Simulation summary

## BiSbS2Te in Cm, No. 8
PBE+D3(BJ) results
atomic volume: 27.1 Å3/atom

## Nb2AlC MAX phase
PET-OMAD-S (machine-learned potential) results
atomic volume: 14.3 Å3/atom

## Cs2FI in P4/mbm, No. 127
vdW-DF-C09 results
atomic volume: 38.0 Å3/atom

## Pd-Pb compound PdPb2 in I4/mcm, No. 140
PET-OMAD-S (machine-learned potential) results
atomic volume: 23.0 Å3/atom
experiment: volume = 22.95 Å³/atom (diffraction)

## wurtzite indium monoarsenide in P63mc, No. 186
DFT (PBEsol) results
atomic volume: 28.3 Å3/atom
experiment: InAs (F-43m): volume = 27.79 Å³/atom (diffraction)

## ScAlIn2O6 in R3
DFT (PBEsol) results
atomic volume: 11.3 Å3/atom

## B2 TiZn
MACE-MPA-0 (machine-learned potential) results
atomic volume: 15.5 Å3/atom

## yttrium copper telluride YCuTe2 in P3m1, No. 156
PET-OMat-S (machine-learned potential) results
atomic volume: 28.5 Å3/atom

## tungsten mononitride in P63mc, No. 186
DFT (PBE) results
atomic volume: 11.8 Å3/atom
experiment: WN (P-6m2): volume = 10.23 Å³/atom (diffraction)

## zirconium chloride in P2/c, No. 13
optB88-vdW results
atomic volume: 27.0 Å3/atom
experiment: volume = 27.82 Å³/atom (diffraction)

## Li4H3O3Br in P21/m, No. 11
SevenNet-0 (machine-learned potential) results
atomic volume: 12.5 Å3/atom
experiment: volume = 12.19 Å³/atom (diffraction)

## SiGe in Imm2
MACE-MPA-0 (machine-learned potential) results
atomic volume: 21.7 Å3/atom

## CsPbCl2Br in P4/mmm
SevenNet-0 (machine-learned potential) results
atomic volume: 39.6 Å3/atom

## manganese vanadium silicide MnVSi2 in P21, No. 4
DFT (PBEsol) results
atomic volume: 12.1 Å3/atom

## fluorite-type magnesium difluoride
r2SCAN meta-GGA results
atomic volume: 9.8 Å3/atom
experiment: MgF2 (P42/mnm): volume = 10.87 Å³/atom (diffraction)

## magnesium metasilicate in C2/m, No. 12
AM05 results
atomic volume: 9.3 Å3/atom
experiment: MgSiO3 (Pbca): volume = 10.41 Å³/atom (diffraction)

## In2Ga2SbAsBi2 in R3m, No. 160
PET-OMAD-S (machine-learned potential) results
atomic volume: 31.5 Å3/atom

## In3Ga2P3As2 in Imm2
DFT (PBEsol) results
atomic volume: 24.2 Å3/atom

## η-AuSn4 in Ccce, No. 68
revPBE results
atomic volume: 27.3 Å3/atom
experiment: AuSn4 (Aea2): volume = 24.84 Å³/atom (diffraction)

## HfZr3O8 in I-42m
r2SCAN meta-GGA results
atomic volume: 11.2 Å3/atom

## tin lead selenide SnPbSe2 in P4/mmm, No. 123
TPSS results
atomic volume: 28.7 Å3/atom

## hexagonal perovskite barium vanadium trisulfide
SevenNet-0 (machine-learned potential) results
atomic volume: 22.5 Å3/atom
experiment: volume = 21.97 Å³/atom (diffraction)

## lutetium ruthenium boride LuRuB4 in Pbam, No. 55
MACE-MPA-0 (machine-learned potential) results
atomic volume: 9.9 Å3/atom

## cobalt nickel silicide CoNiSi2 in Pmc21, No. 26
DFT (PBE) results
atomic volume: 12.0 Å3/atom

## Fe2CoNiB2 in Fmm2
PET-OMat-S (machine-learned potential) results
atomic volume: 8.8 Å3/atom

## barium zirconium aluminum silicide BaZrAl4Si4 in P2/m, No. 10
DFT (PBE) results
atomic volume: 21.0 Å3/atom

## α-SnS in Pnma
r2SCAN+rVV10 results
atomic volume: 24.6 Å3/atom
experiment: volume = 24.54 Å³/atom (diffraction)

## KAgSiO3 in C2/c
MACE-MPA-0 (machine-learned potential) results
atomic volume: 15.4 Å3/atom

## γ-TiCu in P4/nmm
r2SCAN meta-GGA results
atomic volume: 14.2 Å3/atom
experiment: volume = 14.22 Å³/atom (diffraction)

## Ba-Sr-Hg-Bi compound Ba3SrHg2Bi4 in Cm, No. 8
PBE+D3 results
atomic volume: 39.7 Å3/atom

## scandium aluminum oxide Sc3AlO6 in R3, No. 146
DFT (PBEsol) results
atomic volume: 10.7 Å3/atom

## tantalum vanadium oxide Ta3VO8 in C222, No. 21
DFT (PBEsol) results
remark: doubtful
atomic volume: 11.4 Å3/atom